When IrCu3 [Pmm2] is calculated with GGA-PBEsol, the lowest optical phonon at the zone centre (negative if imaginary) is 78.98 cm⁻¹, the electron-phonon coupling constant λ is 0.339 and the electrons' mean free path at 300 K is 7.554 nm.
When GaAlAsN [Pmc2_1, no. 26] is calculated with GGA-PBEsol (remark: without LO-TO splitting), the top optical phonon is 551 cm⁻¹.
When MgZnS2 [R3m, no. 160] (in the MgZnSe2 lattice) is calculated with r²SCAN, the theoretical band gap is 2.40 eV.
When Zr6Al2GaC3 [C2/m, no. 12] ((001) plane strained biaxially by -3%) is calculated with r2SCAN+SOC, the density of states within about 0.4 eV of the Fermi level is 0.385 states/eV per atom, the energy relative to the unstrained cell is 29.79 meV/atom and the mean in-plane stress, positive in tension is -9.399 GPa.
When Li3H3N2 [Pm, no. 6] is calculated with r2SCAN+D4, the lowest optical phonon at the zone centre (negative if imaginary) is -189.6 cm⁻¹, the mean electronic relative permittivity is 3.087 and the long-wavelength refractive index (mean over directions) is 1.757.
When L1₁-ordered PtCu (at a pressure of 6 GPa) is calculated with GGA-PBEsol, the lowest optical phonon at the zone centre (negative if imaginary) is 120.9 cm⁻¹.
When Ta3Al [Cmcm, no. 63] is calculated with OFR2, the density of states within about 0.2 eV of the Fermi level is 0.485 states/eV per atom.
When InBi2Te [P-1, no. 2] is calculated with BLYP, the density of states within about 0.4 eV of the Fermi level is 0.310 states/eV per atom.
We ran r2SCAN+D3(BJ)-ATM on KLiB2O4 [I-4, no. 82] and found that its volume is 9.0 Å³ per atom.
We ran GGA-PBEsol on B11 TiCu ((110) plane strained biaxially by -3%) (remark: without LO-TO splitting) and found that its top optical phonon is 330 cm⁻¹.
When Ti2Ga (P63/mmc) is measured, the formation enthalpy is -117 kJ/mol (give or take 0.015, by high-temperature direct synthesis calorimetry). When Ti2Ga [P-62m, no. 189] is calculated with LDA, the energy of formation is -0.33 eV per atom.
We ran MACE-MPA-0 (machine-learned potential) on Nb4C3N [Fmm2, no. 42] and found that its transverse speed of sound in a polycrystal is 3.346 km/s and its elastic Debye temperature is 497.1 K.
When C4N6 [Cmce, no. 64] is calculated with HSE06+D3(BJ), the theoretical band gap is 3.07 eV.
When MoPd6Al [P4/mmm, no. 123] is calculated with EAM (force field) (remark: without LO-TO splitting), the top optical phonon is 261 cm⁻¹.
When NaAg3HfS4 [P-43m] is calculated with GGA-PBEsol, the hole mass (harmonic mean over directions) is 0.714 m_e, the shear modulus (Hill average) is 14.11 GPa, the Young's modulus (Hill average) is 37.77 GPa, the elastic constant C11 is 70.26 GPa and the elastic constant C12 is 23.46 GPa.
When Na2Ga2OSe3 [C2] (+1% uniaxial strain along [010]) is calculated with HSE, the theoretical band gap is 2.74 eV.
When La2Al3Si [Pmm2, no. 25] is calculated with r²SCAN, the lattice constant a is 4.351 Å, the lattice constant b is 4.462 Å, the lattice constant c is 7.534 Å, the density is 4.392 g/cm³ and the mean distance to the nearest neighbour is 2.764 Å.
We ran GGA-PBEsol on Ga2Al5As5Sb2 [R3m, no. 160] (remark: doubtful: the gap is so narrow that the bands may be inverted) and found that its hole mass (harmonic mean over directions) is 0.162 m_e.
We ran MS0 on Sc3As2S [Immm] (-3% biaxial strain in the (100) plane, other dimensions held) and found that its energy relative to the unstrained cell is 29.92 meV/atom and its mean in-plane stress, positive in tension is -7.840 GPa.
We ran MS2 on LaPt2Zn2 [P4/mmm, no. 123] and found that its theoretical band gap is 0.00 eV.
When SnHg2Zn2Te5 [R3m, no. 160] is calculated with GGA-PBEsol, the theoretical smallest direct gap is 0.171 eV.
When Sn4SSe2Te [P4mm, no. 99] is calculated with PET-MAD-S 1.6 (machine-learned potential), the lowest optical phonon at the zone centre (negative if imaginary) is -105.8 cm⁻¹.
We ran LDA on Zr5Zn [P-62m, no. 189] and found that its density of states within about 0.2 eV of the Fermi level is 1.016 states/eV per atom.
We ran r²SCAN on Rb2YH5 [I4mm] (remark: doubtful: it relaxed to a cell whose proportions differ from the given one's by over 8%) and found that its volume is 29.0 Å³ per atom.